| formula | symmetry | case | theory | remark | result | experimental value |
|---|---|---|---|---|---|---|
| MnCoNi14 | Amm2 | under uniaxial strain of -2.4% in the [010] direction | r2SCAN | - | net magnetic moment μ 1.0 μB per atom | - |
| ordered PbS0.25Te0.75 | R3m | - | r2SCAN | - | C33 44.63 GPa; C44 29.86 GPa; isotropic Poisson ratio (VRH) 0.268; longitudinal wave velocity of the polycrystalline aggregate 2.819 km/s; transverse sound velocity vt of the polycrystalline aggregate 1.586 km/s; Debye temperature ΘD from the average sound velocity 162.0 K | - |
| HfMoN2 | P-6m2 | at 8 GPa | r2SCAN | - | average volume per atom 11 Å³ per atom | - |
| orthorhombic tridymite (silica) | C222_1 | - | non-SCC DFTB (tight binding) | - | average volume per atom 14 Å³ per atom | volume = 15.08 Å³/atom (diffraction) |
| AgCo2SbTe4 | I-42m | - | LDA | doubtful: it includes the strain energy of another functional's geometry | formation enthalpy 0.3 eV/atom | - |
| Ni5Ge | C2/m | (100) plane strained biaxially by +1% | PET-OMat-S (machine-learned potential) | - | strain energy 2.206 meV atom⁻¹; mean in-plane normal stress in the tension-positive convention 3.135 GPa | - |
| YSc2Al2N5 | R3m | - | r2SCAN | - | formation enthalpy -1.7 eV/atom | - |
| ordered Cd0.5Zn0.5Te | R3m | - | HSE06@PBE | - | computed band gap 1.6 eV | - |
| InAl3As2P2 | P3m1 | -0.5% uniaxial strain along [11-20] | HSE06 | - | lattice parameter a 4.008 Å; length of lattice vector c 13.19 Å; volumetric mass density 3.702 g/cc; mean distance to the closest neighbouring atom 2.418 Å; shortest P–X distance (X in the first shell) 2.366 Å; longest P–neighbour distance in the first coordination sphere 2.501 Å | - |
| Ni6Al5Ge | Cmmm | - | PBEsol | - | average volume per atom 12 Å³ per atom | - |
| Cs2IrF6 | Fm-3m | +3% biaxial strain in the (111) plane, other dimensions held | r2SCAN | - | net magnetic moment μ 0.1 μB per atom | - |
| KTlAu2I4 | I222 | (010) plane strained biaxially by -3.6% | r2SCAN | doubtful | average electron effective mass 1.02 m_0 | - |
| NiZn2Al | P6_3/mmc | - | optB86b-vdW | - | formation enthalpy -0.3 eV/atom | - |
| BST50 (BaSrTi2O6) | P4/mmm | - | r2SCAN+rVV10 | - | average electron effective mass 0.61 m_0 | - |
| MoWCo4Ni2 | Cmmm | - | HSE06 | - | computed band gap 0.0 eV | - |
| KBiHf2O6 | R3 | - | r2SCAN | - | computed lowest direct band-gap energy E_dir 4.052 eV | - |